First-principles data

Within DFT (r2SCAN), the (110) surface plane of AgY₂Mg (P4/mmm, #123) (5.2 Å thick layer) is found to have a calculated band gap Eg of 0.00 eV. Sr₃GeO (Pnma, #62) was studied in PBE0-1/3, where its calculated band gap Eg equals 1.76 eV. Ta2NbW2Mo4 (C2/m) was studied in DFT (r2SCAN), where its calculated band gap Eg equals 0.00 eV. Within DFT (r2SCAN), Al₄Ti₂Y (I4/mmm, #139) is found to have a calculated band gap Eg of 0.00 eV. AlAuNb (P6₃/mmc, #194) was studied in MVS, where its calculated band gap Eg equals 0.00 eV. Within HISS, the (110) surface plane of Mn₂WSi (Fm3̄m, #225) (8.1 Å thick layer) is found to have a calculated band gap Eg of 0.00 eV. The (110) surface plane of Zr₂Hf₃CN₄ (I4/mmm, #139) (6.8 Å thick layer) was studied in hybrid DFT (HSE06), where its calculated band gap Eg equals 0.00 eV. A thin film exposing the (110) face of Al₅Cu₄Rh (film thickness ~9 Å, {310}-oriented with respect to the parent cubic axes, Ni in place of the outermost Cu) was studied in hybrid DFT (HSE06), where its calculated band gap Eg equals 0.00 eV. Within DFT (r2SCAN), the (100) surface plane of InCuPd₂ (I4/mmm, #139) (4.1 Å thick layer) is found to have a calculated band gap Eg of 0.00 eV. Within r2SCAN+D4, Ba₄SbBiO (I4mm, #107) is found to have a calculated band gap Eg of 0.94 eV. Within DFT (r2SCAN), the (001) surface plane of YGeBi (Cmcm, #63) (6.2 Å thick layer) is found to have a calculated band gap Eg of 0.00 eV. A thin film exposing the (110) face of In₃PdSc₄ (film thickness ~9 Å, plane indexed on the ordered lattice, Al replacing the outermost In atoms) was studied in hybrid DFT (HSE06), where its calculated band gap Eg equals 0.00 eV. Al4Sb3P (P-43m) was studied in evGW0@r2SCAN, where its calculated band gap Eg equals 1.68 eV. The (100) surface plane of NbZr₅C₅ (C2/m, #12) (4.9 Å thick layer) was studied in DFT (r2SCAN), where its calculated band gap Eg equals 0.00 eV. Within hybrid DFT (HSE06), the (101̄0) surface plane of PdHfAs (P6̄2m, #189) (23.0 Å thick layer) is found to have a calculated band gap Eg of 0.00 eV. Within HISS, the (010) surface plane of TaTi₂Hf₃N₆ (C2/m, #12) (4.7 Å thick layer) is found to have a calculated band gap Eg of 0.00 eV. As measured, bulk Ca2SnO4 (Pbam) has a band gap of 5.05 eV. Within r2SCAN+rVV10, the (100) surface plane of dicalcium stannate (Pbam, #55) (8.6 Å thick layer) is found to have a calculated band gap Eg of 2.01 eV. When bulk TiSe2 (1T, normal state (1x1x1), P-3m1) is measured, the band gap is 0.07 eV (300 K, earlier equilibrium experiments). Within hybrid DFT (HSE06), the (001) surface plane of titanium(IV) selenide (Fd3̄m, #227) (5.0 Å thick layer) is found to have a calculated band gap Eg of 1.24 eV. RhNb₂S₆ (C2/m, #12) was studied in rMS-RPBEl, where its calculated band gap Eg equals 0.00 eV. Experiment gives bulk AlNi2V (Heusler, Fm-3m) a band gap of 0 eV (a metal, no gap). The (110) surface plane of L21 AlNi₂V (8.1 Å thick layer) was studied in DFT (LDA), where its calculated band gap Eg equals 0.00 eV. Within TASK, LiSbO₂ (P4/nmm, #129) is found to have a calculated band gap Eg of 1.90 eV. A 2D sheet of PtSnO₄ (C2/m, #12) (2-layer slab) was studied in r2SCAN+rVV10, where its calculated band gap Eg equals 2.48 eV. Within N12, the (100) surface of CaRuCuSi2 (I-4m2) (6.0 Å film) is found to have a calculated band gap Eg of 0.00 eV. Experiment gives bulk Sr2TiO4 (I4/mmm) a band gap of 3.25 eV (powder, photoelectrochemical photocurrent spectrum). The (001) surface of Ruddlesden-Popper Sr2TiO4 (I4/mmm) (12.5 Å film) was studied in HSEsol, where its calculated band gap Eg equals 3.51 eV. Bi₂In₃Ba (C2/m, #12) was studied in hybrid DFT (HSE06), where its calculated band gap Eg equals 0.00 eV. The (101̄0) surface plane of Co₃Zr₂Hf (P3̄m1, #164) (7.7 Å thick layer) was studied in HISS, where its calculated band gap Eg equals 0.00 eV. Within hybrid DFT (HSE06), the (110) surface plane of Zr₂Hf₃N₄ (C2/m, #12) (9.0 Å thick layer) is found to have a calculated band gap Eg of 0.00 eV. Within hybrid DFT (HSE06), the (100) surface plane of AlZn₂NO₂ (Cmc2₁, #36) (9.5 Å thick layer) is found to have a calculated band gap Eg of 3.46 eV. Within r2SCAN+SOC, MoNbTi₂C₄ (R3̄m, #166) is found to have a calculated band gap Eg of 0.00 eV. Within DFT (r2SCAN), LiInSi2O6 (C2/c) is found to have a calculated band gap Eg of 4.56 eV. NiCo₃B₄ (Pm, #6) was studied in DFT (r2SCAN), where its calculated band gap Eg equals 0.00 eV. Within SG4, the (110) surface plane of ZnLaCa (I4mm, #107) (5.1 Å thick layer) is found to have a calculated band gap Eg of 0.00 eV.